Calculated properties

Compound, Symmetry, System, experiment, Theory, Result
TaW7, Pm-3, -, -, GGA-PBEsol, longitudinal wave speed cL in a polycrystal 4.979 km/s; isotropic aggregate VS 2.572 km/s; θD^el 339.0 K
D019 trititanium aluminide, -, at a pressure of 1.5 GPa, "Ti3Al (P63/mmc) at ambient pressure: C44 = 64.1 GPa (single crystal, rectangular parallelepiped resonance), Poisson's ratio = 0.31 (polycrystal, 298 K), Debye temperature = 495 K (polycrystal, calorimetric, specific heat)", GGA-PBEsol, C44 60.90 GPa; Poisson's ratio (Voigt–Reuss–Hill average) 0.290; longitudinal wave speed cL in a polycrystal 6.869 km/s; isotropic aggregate VS 3.733 km/s; θD^el 493.0 K
cubic rubidium selenide, -, "biaxial ε∥ = -0.75%, (001) plane", unstrained Rb2Se (Fm-3m): volume = 42.97 Å³/atom (diffraction), GGA-PBEsol, cell volume per atom 41.3 Å³ per atom
B2 PdCu, Pm-3m, -1% uniaxial strain along [110], unstrained PdCu (Pm-3m): volume = 13.34 Å³/atom (diffraction), MACE-MPA-0 (machine-learned potential), cell volume per atom 13.8 Å³ per atom